ordered Sn₀.₅Ge₀.₂₅Si₀.₂₅ [Cm, #8], uniaxial [100] strain of +1.6%, laterally clamped by DFT (LDA) → density of states N(E) averaged over approximately E_F ± 0.4 eV 0.074 states/eV per atom
GeTe [P6₃/mmc, #194] by PET-OMat-S (machine-learned potential) → E_form -0.04 eV per atom; vs lab value: GeTe (R3m): formation enthalpy -33.5 kJ/mol
CdSSe4 [Pmn21], +0.8% uniaxial strain along [100] by PBE+D3(BJ) → effective mass of electrons 0.92 m_e
AlLaO₃ [I4/mcm, #140] by DFT-PBEsol → minimum optical phonon frequency ω_min at the Γ point (imaginary modes negative) -27.62 1/cm, direction-averaged optical dielectric constant 4.762, long-wavelength refractive index n_∞ averaged over polarisation directions 2.182, birefringence (n_e − n_o) 0.033; vs lab value: AlLaO3 (R-3c): refractive index 2 (single crystal, at 611 nm); AlLaO3 (phase not stated): electronic permittivity 4
C54 TiSi2 [Fddd] by MS2 → cell volume per atom 13.9 Å3/atom; vs lab value: volume 14.14 Å³/atom (diffraction)
B₂FeNi [I4̄m2, #119], (100) biaxial strain, ε = +3.6% by WC → density of states N(E) averaged over approximately E_F ± 0.2 eV 0.616 states/eV per atom, electron spin polarization in an energy window around E_F -24.38 %, largest atomic spin magnetic moment 1.400 Bohr magnetons
ordered Nb₀.₅Ta₀.₅Se₀.₅Te₁.₅ [P3m1, #156] by rev-vdW-DF2 → density of states N(E) averaged over approximately E_F ± 0.2 eV 1.011 states/eV per atom
ordered Sn₀.₅Ge₀.₂₅Si₀.₂₅O₂ [Pmmm, #47] by HSE06@PBE → calculated E_g 2.71 eV
Ba₃Bi₂O₆ [I4/mmm, #139] by MACE-MPA-0 (machine-learned potential) → shear modulus (VRH average) 34.48 GPa, Young's modulus E in the Hill approximation 88.37 GPa, single-crystal elastic constant C11 143.3 GPa, single-crystal elastic constant C12 54.03 GPa, single-crystal elastic constant C13 28.50 GPa, single-crystal elastic constant C33 109.7 GPa
WMo3S6Se2 [Pm], -1% uniaxial strain along [010] by GW (G0W0 from PBE) → calculated E_g 1.27 eV
In3Ga [Cmmm], -1.5% biaxial strain in the (100) plane by DFT-PBEsol → density of states N(E) averaged over approximately E_F ± 0.2 eV 0.396 states/eV per atom, mean in-plane stress (negative in compression) -1.354 GPa
Cd2SSe [P3m1], +1.5% uniaxial strain along [0001], other dimensions held by revPBE → calculated lowest direct band-gap energy E_dir 0.872 eV
ordered Si₀.₁₂₅Ge₀.₈₇₅ [P3m1, #156], -4.5% [0001] uniaxial strain by DFT-PBEsol → cell volume per atom 21.9 Å3/atom
AuGaSeTe [R3m, #160] by SevenNet-0 (machine-learned potential) (remark: without LO-TO splitting) → top zone-centre optical mode 229 1/cm
B₂S₆ScY [R3̄, #148] by PET-OMat-S+D3(BJ) (machine-learned potential) (remark: without LO-TO splitting) → top zone-centre optical mode 832 1/cm
Se₂Ti, 2D sheet by DFT (LDA) → E_form -1.09 eV per atom